According to rVV10, trigonal TiWS$_2$Te$_2$ in #156 (remark: doubtful: it includes the strain energy of another functional's geometry) has a ΔE$_f$ of -0.6 eV/atom. At the DFT (PBEsol) level, B2 RhTi in #221 shows a N(E) within ~0.2 eV of E$_F$ of 1.423 states/eV per atom and a Fermi-surface average of v$_F$ of 3.543 10⁵ m/s. At the DFT (PBEsol) level, hexagonal Rb$_4$PCl in #187 shows an a of 5.683 angstrom, a cell length c of 7.483 angstrom, a mass per unit volume of 3.239 g/cm³ and an average nearest-neighbor distance of 3.334 angstrom. At the MACE-MPA-0 (machine-learned potential) level, monoclinic cadmium tin oxide CdSnO$_3$ in #12 (+2.4% biaxial strain in the (100) plane) shows an energy difference ΔE with respect to the unstrained lattice of 5.957 meV per atom and an average in-plane stress (tensile positive) of 2.641 GPa. At the PET-MAD-S 1.6 (machine-learned potential) level, trigonal ordered In$_{0.25}$Ga$_{0.75}$P in #156 shows a ΔE$_f$ of -0.4 eV/atom. At the PET-OMat-S (machine-learned potential) level, wurtzite BeSe shows a polycrystalline shear modulus in the Voigt-Reuss-Hill approximation of 54.67 GPa, a Young's modulus (Voigt–Reuss–Hill average) of 132.1 GPa, an energy difference ΔE with respect to the zincblende phase of 6.27 meV per atom, a polycrystalline Poisson's ratio ν (Hill average) of 0.208, a v$_L$ (polycrystal) of 5.942 km/s and a transverse sound velocity v$_t$ of the polycrystalline aggregate of 3.607 km/s. At the PET-OMat-S (machine-learned potential) level, Ti in Fm-3m shows a V/N of 17 Å^3/atom. In experiments on Ti (P63/mmc), the volume is 17.64 Å³/atom (diffraction). According to DFT-LDA, tetragonal barium bismuth antimonide Ba$_4$BiSb in #107 (-0.8% biaxial strain in the (001) plane) has a N(E) within ~0.2 eV of E$_F$ of 0.621 states/eV per atom, an energy difference ΔE with respect to the unstrained lattice of 0.755 meV per atom and an average in-plane stress (tensile positive) of -0.443 GPa. At the GLLB-SC level, SrPbPI in Pmm2 shows a directionally averaged hole effective mass (harmonic mean) of 1.020 m₀. At the DFT-LDA level, monoclinic GeHf$_5$N$_8$ in #6 (remark: doubtful) shows an average electron effective mass of 0.45 m₀. According to DFT (PBE), tetragonal barium samarium iron sulfide BaSm$_2$FeS$_5$ in #140 has an a of 7.807 angstrom and a cell length c of 13.45 angstrom. At the DFT (r2SCAN) level, MnFe4Co3 in Pm shows a N(E) within ~0.2 eV of E$_F$ of 0.396 states/eV per atom, a spin polarization P close to the Fermi level of -26.68 % and a max. atomic spin moment m$_s$ of 3.073 μ_B. At the DFT (PBE) level, rhombohedral chromium vanadium oxide CrVO$_3$ in #155 shows an a of 4.923 angstrom, a cell length c of 14.10 angstrom, a mass per unit volume of 5.080 g/cm³, an average nearest-neighbor distance of 1.969 angstrom, a shortest O–X distance (X in the first shell) of 1.966 angstrom and a longest O bond length in the first coordination shell of 2.049 angstrom. According to PBE+U, orthorhombic EuYPt intermetallic in #62 has a net magnetic moment μ of 2.5 μB/atom. At the DFT (PBEsol) level, L11 PtCo (no spin) shows an a of 2.658 angstrom, a cell length c of 12.46 angstrom, a mass per unit volume of 16.59 g/cm³ and an average nearest-neighbor distance of 2.583 angstrom. Experiment gives PtCo (phase not stated) a density of 15.74 g/cm³ (annealed, partially ordered). According to DFT-LDA, hexagonal titanium molybdenum nitride TiMoN$_2$ in #187 (-0.8% biaxial strain in the (0001) plane) has a V/N of 9 Å^3/atom.